DFT results

When the rubidium silver nickel fluoride Rb<sub>2</sub>AgNiF<sub>6</sub> in Fm-3m, cubic is calculated with PBE+U, the volume per atom is 15.7 Å^3/atom.
We ran DFT (PBE) on the manganese cobalt aluminum silicide MnCoAlSi in F-43m, cubic and found that its average electron speed at the Fermi level is 3.094 10⁵ m/s, its Voigt–Reuss–Hill shear modulus is 113.4 GPa, its modulus of elasticity (Hill average) is 287.7 GPa, its C11 is 343.3 GPa, its C12 is 138.7 GPa and its C44 is 121.5 GPa.
When a sheet of Hf2ZrS3Se3 (+1% uniaxial strain along a shortest lattice vector) is calculated with DFT (PBE), the electron affinity (EA) is 5.11 eV.
As measured, Ge (Fd-3m) has a volume of 22.63 Å³/atom (298 K, diffraction). When R8 germanium is calculated with PET-MAD-S 1.6 (machine-learned potential), the volume per atom is 20.9 Å^3/atom.
When K3Au3Bi2 in P-6m2 is calculated with DFT (PBEsol), the calculated E<sub>g</sub> is 0.00 eV.
We ran DFT (PBEsol) on AlGaPAs in Pmc2<sub>1</sub>, orthorhombic (under an applied pressure of 2 GPa) (remark: doubtful) and found that its one-third of the trace of the high-frequency dielectric tensor is 10.13 and its long-wavelength refractive index n<sub>∞</sub> averaged over polarisation directions is 3.183.
In the lab, NaS (P63/mmc) shows a formation enthalpy of -398 kJ/mol for Na2S2, or -1.03 eV/atom (powder, 298.15 K, experimental value quoted from the National Bureau of Standards tables). When β-disodium disulfide is calculated with DFT (PBEsol), the formation energy per atom is -0.85 eV/atom.
When rutile (titanium(IV) oxide) ((110) biaxial strain, ε = -1.5%) is calculated with GFN1-xTB (tight binding), the E<sub>strained</sub> − E<sub>unstrained</sub> is 5.003 meV per atom and the mean in-plane stress σ<sub>∥</sub> (positive = tensile) is -5.971 GPa.
We ran DFT (PBE) on the lanthanum nickel iodide La<sub>2</sub>Ni<sub>2</sub>I in P-6m2, hexagonal ((11-20) biaxial strain, ε = -2.25%) and found that its volume per atom is 26.2 Å^3/atom.
When molybdomenite (lead(II) selenite) ((001) biaxial strain, ε = +1.6%) is calculated with r²SCAN+rVV10, the lowest ω<sub>opt</sub>(Γ) (< 0 if imaginary) is 53.83 cm⁻¹.
When the yttrium scandium aluminum nitride Y<sub>2</sub>Sc<sub>2</sub>AlN<sub>5</sub> in R3m, rhombohedral is calculated with SevenNet-l3i5 (machine-learned potential), the C44 is 107.0 GPa.
We ran DFT (PBE) on the tantalum titanium silicide TaTi<sub>3</sub>Si<sub>4</sub> in Pm, monoclinic and found that its volume per atom is 15.0 Å^3/atom.
When copper indium selenide (CuInSe<sub>2</sub>) in P3m1, trigonal (+2% biaxial strain in (0001), no Poisson relaxation) is calculated with PET-MAD-S 1.6 (machine-learned potential), the lowest ω<sub>opt</sub>(Γ) (< 0 if imaginary) is 35.99 cm⁻¹.
We ran DFT (PBE) on BST 50/50 (BaSrTi<sub>2</sub>O<sub>6</sub>) in Amm2, orthorhombic ([010], [001] shear strain component = +3.6%) and found that its mean distance to the closest neighbouring atom is 2.062 Å, its minimum first-shell coordination distance d<sub>min</sub> of Sr is 2.668 Å and its longest center-to-vertex distance in the Sr coordination polyhedron is 3.063 Å.
When Ta2W3MoN6 in Amm2 is calculated with PET-MAD-S 1.6 (machine-learned potential), the formation energy per atom is -0.58 eV/atom.
When Hg<sub>3</sub>PAs in P-6m2, hexagonal is calculated with SevenNet-l3i5 (machine-learned potential), the lowest ω<sub>opt</sub>(Γ) (< 0 if imaginary) is -30.71 cm⁻¹.
We ran DFT (PBEsol) on Zn<sub>2</sub>SeS in P-4m2, tetragonal (remark: without LO-TO splitting) and found that its highest Γ-point phonon frequency is 286 cm⁻¹.
We ran DFT (PBEsol) on intermetallic Hf<sub>2</sub>Au in I4/mmm, tetragonal and found that its (ρλ)_ab is 18.84 10⁻¹⁶ Ω m² and its ρλ along the c-axis is 21.14 10⁻¹⁶ Ω m².
When Ni<sub>2</sub>GeSi in P2<sub>1</sub>/m, monoclinic is calculated with DFT (r2SCAN), the near-Fermi-level density of states (DOS, window half-width ≈ 0.2 eV) is 0.274 states/eV per atom.
We ran DFT (PBE) on AgInPCl in P3m1, trigonal ((10-10) biaxial strain, ε = +4.5%) and found that its calculated E<sub>g</sub> is 0.69 eV.
When Mg<sub>4</sub>SnSiO<sub>8</sub> in P2/m, monoclinic is calculated with MACE-MPA-0 (machine-learned potential), the Voigt–Reuss–Hill shear modulus is 89.13 GPa, the modulus of elasticity (Hill average) is 221.5 GPa, the VRH Poisson's ratio is 0.243, the v<sub>L</sub> (polycrystal) is 7.866 km/s, the transverse sound velocity v<sub>t</sub> of the polycrystalline aggregate is 4.585 km/s and the Debye temperature Θ<sub>D</sub> from the average sound velocity is 693.5 K.
We ran SevenNet-l3i5 (machine-learned potential) on the lanthanum cobalt nickel selenide La<sub>2</sub>CoNiSe<sub>6</sub> in R-3, rhombohedral ([1-100], [0001] shear strain component = +4.5%) and found that its E<sub>strained</sub> − E<sub>unstrained</sub> is 1.917 meV per atom and its shearing stress (τ) is 0.653 GPa.
We ran DFT (r2SCAN) on TiSn<sub>3</sub>S<sub>4</sub>Se<sub>4</sub> in Cm, monoclinic (uniaxial strain ε = +1.5% along [100]) and found that its longest center-to-vertex distance in the Ti coordination polyhedron is 2.687 Å and its average lateral strain is -0.382 %.
When RbF (Fm-3m) is measured, the highest zone-centre phonon is 156 cm⁻¹ (far-infrared reflection). When rock-salt rubidium fluoride in Fm-3m, cubic is calculated with DFT (PBE) (remark: without LO-TO splitting), the highest Γ-point phonon frequency is 136 cm⁻¹.
When PbSi<sub>5</sub>N<sub>8</sub> in Pm, monoclinic is calculated with DFT (PBE), the calculated density is 4.681 g cm⁻³, the mean distance to the closest neighbouring atom is 1.773 Å, the cell parameter a is 7.735 Å, the unit-cell parameter b is 3.017 Å, the c-axis length is 7.929 Å and the ∠(a, c) of the conventional cell is 118.2 degrees.
In experiments on K0.5Bi0.5TiO3 (alloy, P4mm) at ambient pressure, the optical gap is 3.01 eV (ceramic, direct-gap Tauc plot, UV-visible Tauc plot). When the potassium bismuth titanium oxide KBiTi<sub>2</sub>O<sub>6</sub> in Fm-3m, cubic (under an applied pressure of 6 GPa) is calculated with DFT (r2SCAN), the calculated smallest direct gap is 2.303 eV.
When HfWO4 in Cmmm is calculated with DFT (PBE), the near-Fermi-level density of states (DOS, window half-width ≈ 0.2 eV) is 0.747 states/eV per atom.
When ScVSiGe in Pmc2<sub>1</sub>, orthorhombic ((100) biaxial strain, ε = -2.4%) is calculated with SCAN (remark: doubtful), the near-Fermi-level density of states (DOS, window half-width ≈ 0.2 eV) is 0.319 states/eV per atom.
When Pt3Ni3Ge2Si in Pm (-4.5% biaxial strain in the (001) plane) is calculated with DFT (PBEsol), the volume per atom is 12.8 Å^3/atom.
Measurements on unstrained GaAs (F-43m) find a volume of 22.59 Å³/atom (diffraction). When wurtzite gallium monoarsenide ((0001) biaxial strain, ε = +0.75%) is calculated with RPBE, the volume per atom is 24.8 Å^3/atom.
We ran DFT (PBE) on cadmium metaarsenate (CdAs<sub>2</sub>O<sub>6</sub>) in P-31m, trigonal and found that its Voigt–Reuss–Hill shear modulus is 58.59 GPa, its modulus of elasticity (Hill average) is 152.7 GPa, its C11 is 297.8 GPa, its C12 is 127.5 GPa and its C13 is 62.84 GPa.
We ran DFT (PBE) on intermetallic MoFe in Cmme, orthorhombic (uniaxial strain ε = +1% along [100]) and found that its near-Fermi-level density of states (DOS, window half-width ≈ 0.2 eV) is 0.751 states/eV per atom, its degree of spin polarisation around E<sub>F</sub> is -0.15 % and its largest single-site spin moment (m<sub>max</sub>) is 2.234 μB.